Calculated properties

1. Cs2PSe5 [P-1], Te substituting for P, 1 in 4: DFT-r2SCAN net spin moment of the cell 1 μB, largest spin moment on one atom 0.237 μB
2. Y2CN2O2 [P63/mmc], Al substituting for C, 1 in 6: SevenNet-l3i5 (machine-learned potential) substitution energy 2.88 eV
3. (111) cubic Cu$_2$P surface [Fm$\bar{3}$m], 9.4 Å thick film: DFT-r2SCAN surface energy 0.81 J/m2
4. orthorhombic SrAuP [Immm], Sb substituting for P, 1 out of 8: r2SCAN+SOC (remark: doubtful) density of states within about 0.4 eV of the Fermi level 0.096 states/eV per atom
5. hexagonal Zr$_4$AlC$_2$Sb [P$\bar{6}$m2], neutral Al-on-Zr antisite defect (site 2 of 2), 32-site supercell, all Δμ = 0 relative to the elemental phases: DFT-r2SCAN defect formation energy 2.47 eV
6. (110) cubic CaWF$_6$ surface [Fm$\bar{3}$m], 8.9 Å thick film: PET-MAD-S 1.6 (machine-learned potential) surface energy 0.52 J/m2
7. tetragonal YHfNi [P4/nmm], neutral native Y interstitial, 24-site supercell, all Δμ = 0 relative to the elemental phases: BEEF-vdW (remark: doubtful: it includes the strain energy of another functional's geometry) defect formation energy 2.32 eV
8. ErPd2Si2 [I4/mmm]: PET-OMat-S (machine-learned potential) volume 17.0 Å³/atom; vs experiment: volume = 16.34 Å³/atom (diffraction)
9. SrNiSnGe2 [I4mm], neutral Sn-on-Ge antisite, 25-atom cell: DFT-PBEsol density of states within about 0.4 eV of the Fermi level 0.351 states/eV per atom
10. monoclinic Sn$_5$Se$_4$ [P2$_1$/c], neutral vacant Se site (site 1 of 2), 36-atom supercell, Sn-rich conditions: DFT-PBEsol defect formation energy 0.72 eV
11. triclinic RuPt$_5$Ag$_4$Cu$_4$ [P1]: HSEsol density of states within about 0.4 eV of the Fermi level 0.427 states/eV per atom
12. monoclinic ordered HfNbS$_{3.5}$Te$_{0.5}$ [Cm], As substituting for S (site 2 of 7), 1 out of 14: r2SCAN+D3(BJ) density of states within about 0.4 eV of the Fermi level 0.414 states/eV per atom
13. orthorhombic Ba$_2$AgO$_3$ [Immm]: DFT-r2SCAN density of states within about 0.4 eV of the Fermi level 0.115 states/eV per atom
14. (101) tetragonal Hf$_4$NbZn$_5$ surface [P4/mmm], 6.5 Å thick film: DFT-r2SCAN density of states within about 0.2 eV of the Fermi level 0.981 states/eV per atom
15. TiCoSi [P4/nmm], neutral Ti-on-Si antisite, 24-atom cell: DFT-r2SCAN mean outward shift of the defect site's first shell of neighbours 0.006 Å, largest shift of a host atom 0.125 Å
16. Al$_2$Si$_2$O$_7$, slab model of the (010) surface, approximately 12 Å thick, indexed in the unit cell of the ordered structure: DFT-HSE06 calculated smallest direct gap 6.626 eV
17. V4SiSe8 [F-43m], (001) surface, 5.0 Å film: DFT-PBEsol mean distance to the nearest neighbour 2.358 Å, distance between the film's outermost nuclei 3.055 Å, shortest distance between two atoms 2.341 Å
18. trigonal Ta$_4$Cr$_2$C$_3$ [P3m1], neutral native Cr interstitial, 36-site supercell, all Δμ = 0 relative to the elemental phases: PET-OMat-S (machine-learned potential) defect formation energy 3.53 eV
19. Ti3Rh2NiGaAl2 [Amm2], Nb substituting for Ti (site 1 of 2), 11.1% Nb: DFT-r2SCAN lattice constant a 3.008 Å, lattice constant b 12.30 Å, lattice constant c 7.107 Å, mean distance from the doped site to its 13 nearest neighbours 2.826 Å, change in volume per atom 0.318 %
20. hexagonal HfN (hafnium mononitride) [P6$_3$/mmc], C substituting for N, 1 out of 16: DFT-PBEsol density of states within about 0.4 eV of the Fermi level 0.188 states/eV per atom
21. orthorhombic Sc$_2$SbSe [Pnma]: r2SCAN+rVV10 energy of formation -1.53 eV/atom
22. Tl2LaRbBr6 [R3], substitutional Cs impurity at the Rb site (CsRb), on 1 of 4 sublattice sites: DFT (LDA) substitution energy -0.11 eV
23. tetragonal Hf$_4$CuP [P4/mcc]: BEEF-vdW density of states within about 0.4 eV of the Fermi level 0.832 states/eV per atom
24. (110) monoclinic Sc$_8$FeCu$_2$ surface [C2/m], 8.9 Å thick film: DFT (LDA) calculated band gap 0.00 eV
25. tetragonal K$_2$WCl$_4$Br$_2$ [I4/m], Mo substituting for W, 1 out of 4: DFT-HSE06 net spin moment of the cell 8 μB, largest spin moment on one atom 2.426 μB
26. (100) orthorhombic Mg$_2$In$_5$Bi surface [Pbam], 6.8 Å thick film: DFT-PBEsol density of states within about 0.2 eV of the Fermi level 0.432 states/eV per atom
27. (110) tetragonal Ru$_2$ZnAl$_3$ surface [P4/mmm], 8.8 Å thick film: r2SCAN-L density of states within about 0.2 eV of the Fermi level 0.356 states/eV per atom
28. (110) wolframite-type magnesium molybdate surface [P2/c], 7.2 Å thick film: TASK ionization energy 7.95 eV
29. monoclinic Pd$_5$Au$_2$Zn$_2$ [C2/m]: PET-OMAD-S (machine-learned potential) shear modulus (Hill average) 48.81 GPa, Young's modulus (Hill average) 133.5 GPa, Poisson's ratio (Hill average) 0.367, longitudinal speed of sound in a polycrystal 4.197 km/s, transverse speed of sound in a polycrystal 1.923 km/s, elastic Debye temperature 262.9 K
30. (100) tetragonal Cd$_4$FeOSe$_4$ surface [I$\bar{4}$], 9.1 Å thick film: PBEsol+DMFT largest lasting moment of a d shell in the paramagnet 3.388 μB, largest instantaneous moment of a d shell 3.449 μB
31. HfTiGe [P31m], neutral Ge vacancy (next to 6 Hf and 3 Ti), 27-atom cell, from the pure elements: DFT-r2SCAN defect formation energy 4.38 eV
32. rhombohedral ordered Zr$_{0.5}$Ti$_{0.5}$VN$_2$ [R$\bar{3}$m], B substituting for N (next to 3 Ti and 3 Zr), 12.5% B doping: DFT-PBEsol density of states within about 0.4 eV of the Fermi level 0.606 states/eV per atom